Simulation summary

Task: estimate the PET-OMat-S (machine-learned potential) result for CuPt-ordered In0.5Ga0.5As (+2.4% biaxial strain in the (0001) plane).
Answer: cell volume per atom 28 A^3/atom

Task: estimate the MACE-MPA-0 (machine-learned potential) result for Ga12P6BiSb4As [Cm, monoclinic].
Answer: cell volume per atom 25 A^3/atom

Q: What does PET-OMAD-S+D3(BJ) (machine-learned potential) give for NbOCl3 [P42/mnm, tetragonal] (at 1.5 GPa)?
A: The cell volume per atom is 20 A^3/atom.
In experiments on NbOCl3 (P42/mnm) at ambient pressure, the volume is 23.40 Å³/atom (diffraction).

Task: estimate the MACE-MPA-0 (machine-learned potential) result for FeCoS2 [Imm2].
Answer: cell volume per atom 13 A^3/atom

Q: What does PET-MAD-S 1.6 (machine-learned potential) give for trigonal BaSi2 [P-3m1] (-1.5% biaxial strain in the (0001) plane)?
A: The cell volume per atom is 25 A^3/atom.
When unstrained BaSi2 (P-3m1) is measured, the volume is 25.20 Å³/atom (diffraction).

Task: estimate the GGA-PBE result for PbSiGe2 [P2, monoclinic].
Answer: cell volume per atom 23 A^3/atom

Q: What does PET-MAD-S 1.6 (machine-learned potential) give for ordered Sn0.4375Ge0.1875Si0.375 [Pm, monoclinic] (-1.5% biaxial strain in the (010) plane)?
A: The cell volume per atom is 26 A^3/atom.

Q: What does GGA-PBEsol give for InGaN2 [P3m1]?
A: The cell volume per atom is 13 A^3/atom.